First-principles data

## perovskite gadolinium indate
r²SCAN results
largest local spin magnetic moment μ_spin: 6.918 Bohr magnetons

## alpha-GeTe [R3m], Fe substituting for Ge, 12.5% Fe
r²SCAN+rVV10 results
largest local spin magnetic moment μ_spin: 3.380 Bohr magnetons

## Fe2PVO7, (010) surface slab, about 8 Å thick ({11-20} on the underlying hexagonal axes)
HSE06 results
largest local spin magnetic moment μ_spin: 3.509 Bohr magnetons

## Mn2GeBr6 [C2/m, monoclinic]
HISS results
largest local spin magnetic moment μ_spin: 4.692 Bohr magnetons

## Ag2RuBr6 [R-3, rhombohedral]
HSE06+D3(BJ) results
largest local spin magnetic moment μ_spin: 1.639 Bohr magnetons

## NiWO4 [P2/c]
BEEF-vdW results
remark: not the ground state
largest local spin magnetic moment μ_spin: 1.566 Bohr magnetons
experimental value: ordered moment 2.25 μB (single crystal, for Ni, single-crystal neutron diffraction)

## Hf2CrN3(001) slab [I4/mmm, tetragonal], 6.6 Å film
HSEsol results
largest local spin magnetic moment μ_spin: 3.057 Bohr magnetons

## Mo3VSeTe7 [P3m1, trigonal]
r²SCAN+rVV10 results
largest local spin magnetic moment μ_spin: 1.175 Bohr magnetons

## indium digermanate (In2Ge2O7) [Fd-3m, cubic], Ru(Ge), 1 in 8
DD-r²SCANH results
remark: doubtful: differences from other cells or methods may come from unequal k-meshes, smearings or other settings
largest local spin magnetic moment μ_spin: 1.417 Bohr magnetons

## Ni2PtF8, (001) surface slab, about 8 Å thick (on the ordered crystal's own axes)
PBEsol results
remark: not the ground state
largest local spin magnetic moment μ_spin: 1.623 Bohr magnetons

## TiNbMoCo [F-43m, cubic]
LDA results
remark: doubtful
largest local spin magnetic moment μ_spin: 0.001 Bohr magnetons

## FeCuO3(0001) slab [R-3, rhombohedral], 18.2 Å film
r²SCAN+rVV10 results
remark: not the ground state
largest local spin magnetic moment μ_spin: 1.984 Bohr magnetons